formula	space group	system	functional	remark	result	experiment
NaCd2InSe3S	Cm	-	r2SCAN+rVV10	-	calculated energy gap 1.5 eV	-
Al4As3Sb	Pmm2	+1% biaxial strain in the (001) plane, other dimensions held	DD-r2SCANH	-	calculated energy gap 1.6 eV	-
MgCdZn2Te4	I-42m	-	PET-MAD-S 1.6+D3(BJ) (machine-learned potential)	-	compression modulus 44 GPa	-
Ba2Mg3Al	R-3m	-	DFT (r2SCAN)	without LO-TO splitting	highest optical phonon frequency at Γ 223 1/cm	-
Hf4ZnC2S	P-6m2	on the lattice of Hf4ZnN2S	DFT (r2SCAN)	-	density of electronic states g(E) within roughly 0.2 eV on either side of the Fermi level 0.458 states/eV per atom	-
Kr	P63/mmc	at 2 GPa	PET-OMat-S+D3(BJ) (machine-learned potential)	-	atomic volume 39 A^3/atom	-
YNbO4 (yttrium niobate)	P2/c	+2.4% uniaxial strain along [100]	hybrid DFT (HSE06)	without LO-TO splitting	highest optical phonon frequency at Γ 814 1/cm	unstrained YNbO4 (M fergusonite (monoclinic), C2/c): highest zone-centre phonon 815 cm⁻¹ (powder, Raman-active modes only, Raman spectroscopy)
NbIr5	Cmmm	-	DFT (r2SCAN)	-	density of electronic states g(E) within roughly 0.2 eV on either side of the Fermi level 0.567 states/eV per atom	-
Pt3Al	Pm-3m	-	HISS+SOC	-	atomic volume 14 A^3/atom	-
GdSnN	P4/nmm	at 2 GPa	DFT (PBEsol)	-	ΔV/V0 -3.741 %	-
Li2RuIn	F-43m	-	BEEF-vdW	-	C44 47.65 GPa; Poisson's ratio (Voigt–Reuss–Hill average) 0.345	-
Sn3SSeTe	P3m1	-	PET-OMat-S (machine-learned potential)	-	lowest zone-centre optic mode frequency (negative when imaginary) 42.95 1/cm	-
SrAg2Si2	I4/mmm	on the lattice of SrAg2Zn2	PBEsol+D3	-	density of electronic states g(E) within roughly 0.2 eV on either side of the Fermi level 0.347 states/eV per atom	-
Pb2Zn3Se3Te2	R3m	-	vdW-DF-cx	-	atomic volume 31 A^3/atom	-
Nb4B2SnS	P-6m2	-	DFT (PBEsol)	-	C33 289.6 GPa; C44 142.0 GPa; Poisson's ratio (Voigt–Reuss–Hill average) 0.255; longitudinal sound speed in the polycrystalline material 6.514 km s⁻¹; isotropic aggregate VS 3.737 km s⁻¹; θD^el 501.8 K	-
Pt3In2Cu	P-3m1	-	PET-OMAD-S (machine-learned potential)	-	compression modulus 162 GPa	-
TaSe2 (tantalum diselenide)	R-3m	+1% biaxial strain in the (0001) plane	HSE06+D3(BJ)	-	atomic volume 21 A^3/atom	unstrained TaSe2 (P63/mmc): volume 21.75 Å³/atom (diffraction)
wurtzite beryllia	-	-1.5% uniaxial strain along [0001]	hybrid DFT (HSE06)	-	calculated energy gap 9.6 eV	unstrained BeO (P63mc): band gap 10.59 eV (ground-state structure, not zinc-blende; at Γ)
Be2SnGeP2As2	C2	-	hybrid DFT (HSE06)	-	calculated minimum direct band gap 1.605 eV	-
BiGaO3	Pcca	-	hybrid DFT (HSE06)	-	calculated minimum direct band gap 3.167 eV	-
In3Ga2Al2P7	I-4m2	-	DFT (r2SCAN)	without LO-TO splitting	highest optical phonon frequency at Γ 451 1/cm	-
W (tungsten)	P6/mmm	-	N12-SX	-	calculated energy gap 0.0 eV	W (Im-3m): band gap 0 eV (a metal, no gap)
KCuO	I4/mmm	-	SOGGA	-	lowest zone-centre optic mode frequency (negative when imaginary) 59.59 1/cm	-
omega-phase titanium	-	-	DFT (r2SCAN)	-	electrical resistivity at 300 K 57 μΩ-cm	Ti (P63/mmc): resistivity 39 μΩ cm (polycrystal, 273 K, handbook value)
ZnCdSSe	Cm	-1% biaxial strain in the (001) plane	HISS	-	calculated energy gap 2.5 eV	Cd0.5Zn0.5S0.5Se0.5 (wurtzite, P63mc): band gap 2.45 eV (film, 300 K, optical transmission)
WRuCoPt	Pmmm	-	WC	-	magnetic moment 0.1 Bohr magnetons per atom	-
Cd2SeTe	I-42d	at 0.5 GPa	MS1	-	calculated energy gap 0.9 eV	-
Mg3BN3 (magnesium boron nitride)	P4/mmm	+3% biaxial strain in the (001) plane, other dimensions held	PET-OMat-S (machine-learned potential)	-	lowest zone-centre optic mode frequency (negative when imaginary) 153.2 1/cm	-
GaAl3Sb3As	Pmm2	+0.75% biaxial strain in the (100) plane	DFT (r2SCAN)	-	atomic volume 28 A^3/atom	-
Mg2SiSe4	I-42m	-	DFT (r2SCAN)	-	static εr 7	-
KS	P63/mmc	-	AFQMC	-	cohesive energy 3.039 eV/atom	-
AgCoP	F-43m	-	DFT (r2SCAN)	-	calculated energy gap 0.0 eV	-